Computed values

| crystal | space group | case | method | volume [Å³ per atom] | lab value |
|---|---|---|---|---|---|
| WC-type MoP | - | under 4 GPa pressure | SevenNet-0 (machine-learned potential) | 14.3 | MoP (P-6m2) at ambient pressure: volume 14.35 Å³/atom (diffraction) |
| rutile SnO2 | #136 | - | MACE-MPA-0 (machine-learned potential) | 12.5 | volume 11.91 Å³/atom (diffraction) |
| ordered W0.25Mo0.75 | #123 | - | DFT-PBEsol | 15.4 | - |
| antifluorite Rb2Se | - | -0.75% equibiaxial strain in (001) | DFT-PBEsol | 41.3 | unstrained Rb2Se (Fm-3m): volume 42.97 Å³/atom (diffraction) |
| rocksalt SrSe | - | - | DFT-PBEsol | 29.7 | volume 30.23 Å³/atom (diffraction) |
| BaCu2Se2 | #139 | -1% equibiaxial strain in (001) | DFT-r2SCAN | 21.3 | unstrained BaCu2Se2 (I4/mmm): volume 21.52 Å³/atom (diffraction) |
| W2MoN3 | #187 | - | DFT-PBEsol | 10.0 | - |
| cubic BaF2 | Fm-3m | -2% biaxial strain in the (111) plane | PET-OMat-S (machine-learned potential) | 20.2 | unstrained BaF2 (Fm-3m): volume 19.86 Å³/atom (diffraction) |
| Sc2C | #166 | - | PET-OMAD-S (machine-learned potential) | 17.2 | - |
| zincblende Si0.5Ge0.5 | - | -0.5% equibiaxial strain in (001) | DFT-PBE | 22.0 | - |
| MgBe2N2 | #164 | under 1.5 GPa pressure | DFT-PBEsol | 7.5 | MgBe2N2 (P-3m1) at ambient pressure: volume 7.70 Å³/atom (diffraction) |
| Ti2AlC MAX phase | P63/mmc | +3% biaxial strain in the (0001) plane | DFT-r2SCAN | 14.5 | - |